With r2SCAN+rVV10, we obtain for CsTi3Bi2Sb3 (space group P63/mmc) an atomic volume of 29 Å³ per atom.

Calculations on Mg3TeO6 (space group R3) with HSE06 yield a calculated direct gap Eg^dir of 5.15 eV.

With our DFT code (r2SCAN), we obtain for 4H-SiC, doped with 10^17 cm⁻³ Sc, grown at 1425 °C with anion share 0.8 (remark: an upper limit) a base-10 logarithm of the compensating charge per cubic centimeter of 12.

With HSE06, we obtain for Sc2O2S (space group P63/mmc) a calculated direct gap Eg^dir of 3.79 eV.

Calculations on the NiBe₃(111) surface (space group Pm-3m) (nonmagnetic calculation) with PBE yield a work function of 5.1 eV.

With PBE, we obtain for Li3Pt2 (space group R-3m) a calculated band gap of 0.0 eV.

Calculations on MoS2: monolayer MoS2 with 1 Mo, 1 O and 2 H added, structure 41fffc with our DFT code (PBEsol) yield an energy difference ΔE with respect to the starting configuration of -0.55 eV.

With PBEsol, we obtain for GaAs (0.5 µm, 1e15 cm⁻³ doping) an energy relative to the phase-separated binaries of 0.0 meV per atom.

With our DFT code (PBE), we obtain for the Pt-first type-A NiSi₂ contact to 2 × 10²⁰ cm⁻³ doped Si with 1/3 monolayer of Sb in atomic plane 0 an ideal work of adhesion of 2.15 J m⁻², an EF depth into the slab bands of 0.00 eV, a decimal logarithm of the specific contact resistivity ρc on the n-doped semiconductor of -9.08 Ω cm² and a log₁₀ ρc (p-type) of -8.42 Ω cm².

Calculations on ThPBr (space group R-3m) with r2SCAN+D4 yield a ΔHf of -1.6 eV per atom.

Calculations on Sc₂RuAl (space group Fm-3m) with r2SCAN+rVV10 yield a ΔHf of -0.5 eV per atom.

Calculations on the VZn₃(110) surface (space group Pm-3m) with PBE yield a surface formation energy of 1.8 J m⁻².

With diode avalanche simulation with ionisation coefficients from HSE06-matched PBE bands and PBE phonons, we obtain for Ga₂AsP (1.4 µm, 1e15 cm⁻³ doping) a reverse breakdown voltage of 58.4 V.

Calculations on the (110) surface of RhPb2 (space group I4/mcm) with RPBE yield a DFT-RPBE adsorption energy E_ads of O of 1.01 eV, a RPBE Ead(CO) of -0.97 eV and a ΔE(*O) − ΔE(*CO) (GGA-RPBE) of 1.98 eV.

Calculations on Ca₃Ni₈Cd (space group R-3m) with a learned potential, on a structure that the potential relaxed and DFT didn't yield a V_MLIP (MLIP-relaxed geometry, not DFT-relaxed) of 15.44 Å³ per atom, a MLIP formation energy (MLIP-relaxed structure, no DFT relaxation) of -0.111 eV per atom and a MLIP energy above competing phases (MLIP-relaxed structure, no DFT relaxation) of 30 meV per atom.

Calculations on the (110) surface of SbO(PO₄) (space group C2/c) with DD-RSH-CAM, with the vacuum from r2SCAN+rVV10 yield an ionisation energy (DD-RSH-CAM) of 13.92 eV and a DD-RSH-CAM electron affinity of 6.66 eV.

With r2SCAN, we obtain for RaZnOSe (space group Cmcm) a ΔHf of -1.9 eV per atom.

With r2SCAN+rVV10, we obtain for NaYS2 (space group R-3m) an atomic volume of 22 Å³ per atom. As measured, NaYS2 (R-3m) has a volume of 22.49 Å³/atom (302 K, diffraction).

With HSE06+D3, we obtain for Zn2HfTiN4 (space group Pmn21) an atomic volume of 11 Å³ per atom.

Calculations on NC|Si4|H at −0.48% strain with 25×10¹² holes per cm² with r2SCAN yield a ΔEg (Stark) of -1 meV, a gate bias of -6.00 V and a t_CET of 1.68 nm.

Calculations on NpO3F (space group Cmcm) with r2SCAN+rVV10 yield a ΔHf of -2.7 eV per atom.

With our DFT code (PBE, five facets), we obtain for the CoGa (B₂) structure at a richness in gallium of 1 a dominant-facet area fraction of 45.6 %, a ⟨Φ⟩ of 4.30 eV and an average surface stress of 2.31 N/m.

Calculations on samarium vanadate (space group I4₁/a) with r2SCAN yield a bulk modulus B0 of 152 GPa. In the lab, it shows a bulk modulus of 133 GPa (powder, high-pressure XRD in methanol-ethanol-water).

Calculations on a sample of GaP grown at 1000 °C (anion share 0) with 10^18.95 Be and 10^17.3 S dopant atoms per cubic centimeter with VASP (PBEsol) (remark: in holes, at the solubility limit) yield a log10 of the doping limit in cm⁻³ of 20.15.